Calculated properties

GdThRu6B4 (space group Pmmm) by DFT-r2SCAN => cell volume per atom 13 Å³ per atom
O4 Sb1 Y1 (space group P2/c, monoclinic) by DFT-HSE06 => net spin moment 0.0 μB/atom
Cd1 In37 Rh5 Zn1 (space group P4, tetragonal), wavelength: 633, thickness: 10 by DFT-r2SCAN => smallest principal plasma frequency ħω_p 2.51 eV, intermediate-to-maximum principal plasma frequency ratio 1, power reflection coefficient at 633 nm 72 %, plasmonic quality factor −ε1/ε2 at 633 nm 0.65, color coordinate L* 87, a* (CIE 1976 L*a*b*) 0.00
Cd1 La1 Mg1 (space group P-6m2, hexagonal) by DFT-PBEsol => net spin moment 0.0 μB/atom
Ba1 Ir2 P2 (space group I4/mmm, tetragonal) by DFT (LDA) => cell volume per atom 19 Å³ per atom; vs experiment: volume = 19.58 Å³/atom (diffraction)
Ce1 Li2 N2 (space group P-3m1, trigonal) by DFT-r2SCAN => computed Kane energy parameter of the lowest vertical band-to-band transition 0.14 eV, computed blueshift of the optical absorption onset from the electronic band gap 0.32 eV
Ba1 O2 Sr1 (space group I41/amd, tetragonal) by DFT-r2SCAN => enthalpy of formation -2.8 eV atom⁻¹
Na4SbH (space group Cmc21) by DFT-r2SCAN => enthalpy of formation -0.5 eV atom⁻¹
Co1 Lu1 Ni3 P2 (space group Pmn21, orthorhombic) by DFT-r2SCAN => net spin moment 0.0 μB/atom
Cu3Se8 (space group R-3) by DFT-r2SCAN => CIE 1976 a,b chroma 15, color coordinate L* 58, a* (CIE 1976 L*a*b*) -3, b* -15, total solar absorptance of a smooth, flat surface 54 %, daylight transmittance at a film thickness of 200 nm 1 %
Cl1 Cs1 I2 Sn1 (space group Pnma, orthorhombic) by r2SCAN+rVV10 => cell volume per atom 40 Å³ per atom
caesium tellurite (space group P-3m1, trigonal) by DFT-r2SCAN => density 4.55 g/cc, energy relative to competing phases -118 meV per atom, atomization energy per atom 3.64 eV atom⁻¹
H1 Hg1 O5 V1 Zn1 (space group Pnma, orthorhombic) by r2SCAN+rVV10 => enthalpy of formation -1.7 eV atom⁻¹
Ag3PS4 (space group Pmn21) by a calculation of effective masses (r2SCAN on HSE06's structure, without spin-orbit coupling) => average hole effective mass 0.97 m₀, electron DOS mass 0.24 m₀, lightest principal electron mass 0.24 m₀, m*e along the heaviest axis 0.27 m₀, CB to CB+1 separation ΔE at the CBM k-point 1.10 eV, hole density-of-states effective mass 1.03 m₀
Al1 Ge1 Sc1 (space group I4/mmm, tetragonal) by DFT-PBEsol => electrical resistivity due to phonon scattering at 300 K along the least resistive direction 24.05 μΩ cm, maximum-to-minimum directional resistivity ratio 1.08, phonon-limited electrical resistivity at 77 K from the Ziman formula 2.97 μΩ cm, temperature coefficient of the phonon-limited resistivity at 300 K 0.38 % per K, τ_Drude(300 K) 11.6 fs, PBEsol plasma energy 4.08 eV
Ra2PtAu (space group Amm2) by DFT-r2SCAN => density 10.37 g/cc, energy relative to competing phases 14 meV per atom, atomization energy per atom 3.73 eV atom⁻¹, electronic DOS g(EF) 0.47 per eV per atom